At the PBE+D3 level, magnesite (magnesium carbonate) (+1.2% uniaxial strain along [11-20]) shows a calculated E_g^dir of 5.538 eV.
According to r²SCAN, rubidium hydride (Fm-3m, No. 225) (on the lattice of KH) (remark: without LO-TO splitting) has a highest Γ-point phonon frequency of 590 1/cm.
According to GGA-PBEsol, Ge1 Pd2 Pt2 V1 (Pmmm, No. 47) has a D_calc of 12.71 g cm⁻³, a nearest-neighbor distance averaged over all atoms of 2.517 Å, a length of lattice vector a of 3.254 Å, a cell parameter along the b axis of 4.338 Å, a c of 6.722 Å and an average distance from the V site to its 8 nearest neighbors of 2.540 Å.
At the LDA level, Ga3AlAs4 (Pmm2) shows a calculated band gap of 0.61 eV. As measured, Ga0.75Al0.25As (alloy, F-43m) has a band gap of 1.81 eV (film, 300 K, direct, reflectivity).
According to GGA-PBE, C1 Hf1 N1 Ti1 (P4/mmm, No. 123) (+2% biaxial strain in the (001) plane) has a length of lattice vector a of 3.246 Å, a c of 4.376 Å, a D_calc of 9.089 g cm⁻³, a nearest-neighbor distance averaged over all atoms of 2.188 Å, a shortest Hf–neighbor distance in the first coordination shell of 2.188 Å and a longest Hf–neighbour distance in the first coordination sphere of 2.295 Å.
At the rev-vdW-DF2 level, Al1 B1 N2 (Pmmn, No. 59) (at 4 GPa) shows a longest B–neighbour distance in the first coordination sphere of 1.538 Å and a volume strain ε_V of -6.502 %.
According to rev-vdW-DF2, 2H-silicon carbide (P6₃mc, No. 186) (started as wurtzite) has a K_0 of 216 GPa. As measured, SiC (3C, F-43m) has a bulk modulus of 227 GPa (Raman).
At the GGA-PBEsol level, Ge1 Pt4 Si3 (Pm, No. 6) shows a density of electronic states g(E) within roughly 0.2 eV on either side of the Fermi level of 0.232 states/eV per atom.
According to MACE-MPA-0+D3(BJ) (machine-learned potential), SnPtS4 (P2/m) (-2.25% biaxial strain in the (001) plane, other dimensions held) has a strain energy E_s of 8.510 meV per atom and a mean biaxial stress (tension positive) of -3.075 GPa.
At the GGA-PBEsol level, Hf1 K1 La1 O6 Ti1 (Pmm2, No. 25) (+2.4% biaxial strain in the (100) plane) shows an electron effective mass m* of 1.57 m_0.
According to PET-OMat-S (machine-learned potential), Ca2 I1 Sb1 (P3m1, No. 156) has a ΔH_f of -1.27 eV atom⁻¹.
At the rev-vdW-DF2 level, As2 Au1 Ba1 In1 (P3m1, No. 156) (+3% uniaxial strain along [0001], other dimensions held) shows a strain energy E_s of 4.946 meV per atom and a uniaxial stress σ (positive in tension) of 1.926 GPa.
At the PBEsol+U level, chalcopyrite copper gallium selenide (+1.5% biaxial strain in the (001) plane) shows a calculated E_g^dir of 0.445 eV. Experimentally, unstrained CuGaSe2 (chalcopyrite, I-42d) has a band gap of 1.67 eV.
At the r²SCAN+SOC level, Mg2Pb (Fm-3m) (at 4.5 GPa) shows an atomic volume of 24.1 Å³ per atom. Experiment gives Mg2Pb (Fm-3m) at ambient pressure a volume of 26.62 Å³/atom (diffraction).
According to rigid-ion Morse (force field), Fe2 O6 Sr1 Zr1 (P4/mmm, No. 123) has an atomic volume of 11.2 Å³ per atom.
At the revPBE level, platinum (Fm-3m, No. 225) shows a C44 of 67.73 GPa, a ν (Hill average) of 0.390, a polycrystalline P-wave velocity of 3.869 km/s, a v_t (polycrystal) of 1.645 km/s and a θ_D from the mean sound velocity of 220.6 K. Experiment gives Pt (Fm-3m) a C44 of 76.5 GPa (fcc), a Poisson's ratio of 0.39 (fcc, 293 K), a longitudinal speed of sound of 3.96 km/s (polycrystal, 293 K), a transverse speed of sound of 1.76 km/s (polycrystal) and a Debye temperature of 240 K (calorimetric, low-temperature limit).
According to PET-MAD-S 1.6 (machine-learned potential), C2 Ge1 Sn3 (P3m1, No. 156) (-2.4% biaxial strain in the (0001) plane) has a strain energy E_s of 12.73 meV per atom and a mean biaxial stress (tension positive) of -4.387 GPa.
At the RPBE+D3 level, Hg1 I4 Mg1 (P-4m2, No. 115) (+1.5% biaxial strain in the (001) plane) shows an atomic volume of 42.7 Å³ per atom.
At the PBE0@PBE level, LaYAl2O6 (I-42m) (+2.4% uniaxial strain along [110]) shows a calculated band gap of 6.16 eV.
According to PBE+D3(BJ), 1T-SnSe2 (P-3m1) (-1.5% biaxial strain in the (0001) plane) has a length of lattice vector a of 3.784 Å, a c of 6.105 Å, a D_calc of 6.069 g cm⁻³, a nearest-neighbor distance averaged over all atoms of 2.716 Å, a shortest Se–neighbor distance in the first coordination shell of 2.716 Å and a longest Se–neighbour distance in the first coordination sphere of 2.716 Å. Experimentally, unstrained SnSe2 (P-3m1) has a = 3.81, c = 6.14 Å (single crystal). Experimentally, unstrained SnSe2 (trigonal, P-3m1) has a density of 6.01 g/cm³.
According to optB88-vdW, SbI3Cl8 (P-1) (remark: doubtful) has a hole eff. mass (directional harmonic avg.) of 3.015 m_0.
According to r²SCAN, Ga1 P1 Ta1 (P-62m, No. 189) (+1.5% uniaxial strain along [0001], other dimensions held) has a density of electronic states g(E) within roughly 0.2 eV on either side of the Fermi level of 0.451 states/eV per atom.
At the PET-OMat-S (machine-learned potential) level, Co1 Ni4 Pd5 (P-6m2, No. 187) shows a Hill-averaged shear modulus G_H of 58.00 GPa, an aggregate Young's modulus Y (VRH) of 156.9 GPa, a C11 of 262.4 GPa, a C12 of 139.9 GPa, a C13 of 126.2 GPa and a C33 of 287.1 GPa.
According to r²SCAN, Ag1 Mn3 N1 (P-4m2, No. 115) has a density of electronic states g(E) within roughly 0.4 eV on either side of the Fermi level of 0.471 states/eV per atom and a largest single-site spin moment (m_max) of 3.681 μB. When Ag1 Mn3 N1 (Pm-3m) is measured, the ordered moment is 3.1 μB (for Mn).
According to WC, N2 Nb1 Ti1 (P4/mmm, No. 123) (-0.8% biaxial strain in the (001) plane) has a density of electronic states g(E) within roughly 0.2 eV on either side of the Fermi level of 0.456 states/eV per atom, an average v_F of 7.895 10⁵ m/s, a strain energy E_s of 3.066 meV per atom and a mean biaxial stress (tension positive) of -5.916 GPa.
According to GGA-PBE, B2 CoAl (Pm-3m) has an average v_F of 3.081 10⁵ m/s, a Hill-averaged shear modulus G_H of 109.7 GPa, an aggregate Young's modulus Y (VRH) of 273.5 GPa, a C11 of 280.4 GPa, a C12 of 129.6 GPa and a C44 of 141.0 GPa. Experiment gives CoAl (Pm-3m) a Young's modulus of 294 GPa (B2).
At the GW (G0W0 from PBE) level, w-BN (P63mc) (-0.8% uniaxial strain along [11-20]) shows a calculated E_g^dir of 10.23 eV. In the lab, BN (hexagonal (h-BN), P63/mmc) shows a smallest direct gap of 6.45 eV (film, doped, 300 K, photocurrent excitation spectroscopy).
According to GGA-PBE, Al3 As1 Sb2 (Cc, No. 9) has a hole eff. mass (directional harmonic avg.) of 0.196 m_0.
According to optB88-vdW, RhPt (P4/mmm) (+1.6% biaxial strain in the (110) plane, other dimensions held) has a density of electronic states g(E) within roughly 0.2 eV on either side of the Fermi level of 1.989 states/eV per atom, a strain energy E_s of 13.66 meV per atom and a mean biaxial stress (tension positive) of 7.685 GPa.
According to GGA-PBEsol, S1 Se1 Zn2 (P-4m2, No. 115) has a length of lattice vector a of 3.888 Å, a c of 5.497 Å, a D_calc of 4.831 g cm⁻³, a nearest-neighbor distance averaged over all atoms of 2.360 Å, a shortest Zn–neighbor distance in the first coordination shell of 2.339 Å and a longest Zn–neighbour distance in the first coordination sphere of 2.425 Å.
According to HSE06@PBE, H2 K1 O3 P1 Te1 (Cm, No. 8) (+2.4% uniaxial strain along [010], other dimensions held) has a calculated band gap of 4.06 eV.
According to PET-MAD-S 1.6+D3(BJ) (machine-learned potential), InGaSe2 (P3m1) (-3% uniaxial strain along [11-20]) has an atomic volume of 26.2 Å³ per atom.